Simulation summary

Q: What does RPBE give for MgSiN2 (P3m1) (+1.5% biaxial strain in the (0001) plane, other dimensions held) (remark: doubtful)?
A: The static permittivity is 10.5.
When unstrained MgSiN2 (Pna21) is measured, the static permittivity is 10 (powder).

Task: estimate the DFT (PBE) result for KNaZn2F6 (Fm-3m) (at 9 GPa).
Answer: lowest optical phonon at the zone centre (negative if imaginary) -133.2 cm⁻¹

Q: What does PET-OMat-S (machine-learned potential) give for L10 VIr ((001) in-plane biaxial strain of +1.5%)?
A: The energy relative to the unstrained cell is 7.281 meV/atom and the mean in-plane stress, positive in tension is 5.717 GPa.

Task: estimate the PET-OMAD-S (machine-learned potential) result for ZrSi (Cmmm) (remark: doubtful: it relaxed to a cell whose proportions differ from the given one's by over 8%).
Answer: volume 17.5 Å³ per atom
In experiments on ZrSi (Cmcm), the volume is 17.49 Å³/atom (diffraction).

Q: What does HSE06@PBE give for YGaAlN3 (Cm) (+3% uniaxial strain along [100], other dimensions held)?
A: The computed smallest direct gap is 3.756 eV.

Task: estimate the DFT-LDA result for GeSb2S4 (R3m) (remark: doubtful: the gap is so narrow that the bands may be inverted).
Answer: mean electron mass 0.17 electron masses

Q: What does DFT (PBEsol) give for GaAl4P4As (R3m) (P = 2 GPa)?
A: The mean electron mass is 0.32 electron masses.

Q: What does r2SCAN meta-GGA give for B2 WMo (Pm-3m)?
A: The volume is 15.7 Å³ per atom.

Task: estimate the PET-OMAD-S (machine-learned potential) result for Ba2LaTaO6 (R-3) ((0001) in-plane biaxial strain of +4.5%) (remark: without LO-TO splitting).
Answer: top optical phonon 694 cm⁻¹

Q: What does DFT (PBEsol) give for TiCo (Pm-3m) ((001) in-plane biaxial strain of +0.75%)?
A: The density is 6.962 g/cm³, the mean distance to the nearest neighbour is 2.548 Å, the shortest distance from Co to its first shell of neighbours is 2.548 Å, the longest distance from Co to its first shell of neighbours is 2.548 Å and the strain normal to the (001) plane is -0.929 %.

Task: estimate the DFT (PBE) result for Ru4GeSi (P-6m2).
Answer: density 10.10 g/cm³, mean distance to the nearest neighbour 2.507 Å, lattice constant a 4.253 Å, lattice constant c 5.301 Å and mean distance from the Ru site to its first shell of neighbours 2.715 Å

Task: estimate the r2SCAN+D3(BJ) result for ZrTe2 (Cmce).
Answer: density of states within about 0.4 eV of the Fermi level 0.229 states/eV per atom